First-principles data

PBE0 run on AlBP₂ [R3m, No. 160], at a pressure of 2 GPa finished: computed direct gap E_g,dir = 3.187 eV
DFT-HSE06 run on Rb₄AuI₃ [Cmmm, No. 65], at a pressure of 6 GPa finished: computed direct gap E_g,dir = 4.044 eV
GLLB-SC run on MgO₂ [Pa-3, No. 205], (001)-plane biaxial strain: -0.5% finished: computed direct gap E_g,dir = 6.859 eV [experimental value: MgO2 (Pa-3): optical gap 4.41 eV (nanostructure, UV-Vis absorption)]
CAM-B3LYP run on ordered Cd₀.₂Hg₀.₄Zn₀.₄Se [I-4m2, No. 119], (001)-plane biaxial strain: -1% finished: computed direct gap E_g,dir = 3.221 eV, strain energy = 1.055 meV/atom, average in-plane stress (tensile positive) = -0.637 GPa